Na2PdZnH6 (space group No. 225) by DFT (PBEsol) => formation energy -0.2 eV per atom
PdAg2S (space group Cmcm) by phonons alone in PBEsol, at 300 K => mean free path of electrons at 300 K 11.9 nm
K2InTaSe4 (space group No. 121) by HSE06 hybrid DFT => calculated least direct gap 2.41 eV
Tm2GaGe2 (space group No. 127) by DFT (PBEsol) => mean linear thermal expansion at 300 K in the full quasi-harmonic approximation by PBEsol 16.2 10⁻⁶/K, share of the other modes' expansion at 300 K that stiffening modes cancel, by PBEsol 0.0 %, mismatch with 21 × 10⁻⁶/K of the mean linear thermal expansion at 300 K by PBEsol 6.0 10⁻⁶/K
Y2GeI2 (space group No. 166) by HSE06 hybrid DFT => calculated least direct gap 1.02 eV, calculated band gap with spin-orbit coupling 0.45 eV
Cs2SrP6 (space group No. 175) by an optimally tuned hybrid (PBE-based, with a spin-orbit correction) => calculated excess of the least direct gap over the band gap, by the optimally tuned hybrid 0.00 eV
Li4CaBi2 (space group No. 166) by r2SCAN meta-GGA => density 4.96 g/cm³, energy above competing phases 9 meV/atom, cohesive energy 2.62 eV/atom
CsPb2Nb3O10 (space group No. 26) by r2SCAN meta-GGA (remark: or more) => electron mass in the heaviest direction 50 mₑ, hole mass in the heaviest direction 50 mₑ
CeRh3B (space group Pm-3m) by DFT (PBEsol) => net magnetic moment 0.0 μB per atom
LuPd2Au (space group No. 119) by r2SCAN meta-GGA => resistivity at 300 K of a square wire 8 nm wide in r2SCAN 18.5 μΩ cm
K2TaSbO6 (space group No. 225), element: Sb by r²SCAN, harmonic => lowest optical phonon at Γ (negative if imaginary) by r2SCAN 155 cm⁻¹, highest phonon at Γ without the LO shift by r2SCAN 887 cm⁻¹, lowest phonon among the waves that double the cell (negative if imaginary) by r2SCAN 106 cm⁻¹, most imaginary phonon (negative, or 0 if there is none) by r2SCAN 0 cm⁻¹, top of the phonon spectrum by r2SCAN 887 cm⁻¹, mean phonon frequency by r2SCAN 341 cm⁻¹
RbAgO (space group No. 139) by HSE06 hybrid DFT => calculated band gap 2.9 eV
hexagonal yttrium orthoaluminate by r2SCAN meta-GGA => electronic permittivity by r2SCAN 3.54 [experiment: YAlO3 (orthorhombic distorted perovskite (Pbnm), Pnma): electronic permittivity 3.677 (single crystal, along a, 300 K, spectroscopic ellipsometry)]
Hg4SbCl5 (space group No. 1) by r²SCAN+rVV10 => volume 28 Å³ per atom
YMgPb (space group No. 129) by r2SCAN meta-GGA => density 6.69 g/cm³, energy above competing phases 84 meV/atom, states at Fermi level 0.49 per eV per atom
Na2ZnGeS4 (space group I-4) by r2SCAN meta-GGA => electronic permittivity by r2SCAN 4.39
Ca2ZnSi3 (space group Imm2) by r2SCAN meta-GGA => net magnetic moment 0.0 μB per atom
SrNb2O6 (strontium metaniobate) (space group No. 26) by r2SCAN meta-GGA (remark: without LO-TO splitting) => highest zone-center phonon frequency 934 cm⁻¹
TbWC2 (space group No. 62) by r2SCAN meta-GGA => volume 13 Å³ per atom
IrGaSi (space group No. 216) by DFT (PBE) => calculated band gap 0.0 eV
layered polysilane (SiH) by r2SCAN meta-GGA => net magnetic moment 0.0 μB per atom
Os2B (space group No. 194) by DFT-LDA => depth of absorption at 30.4 nm by TDDFT 22.0 nm, depth of absorption at 58.4 nm by TDDFT 4.1 nm, reflectance at 30.4 nm by TDDFT 1.56 %, reflectance at 58.4 nm by TDDFT 41.6 %
CeCo6Ni6B6 (space group No. 166) by r2SCAN meta-GGA => volume 10 Å³ per atom
ScOCl (scandium oxychloride) (space group No. 187) by r²SCAN+rVV10 => volume 18 Å³ per atom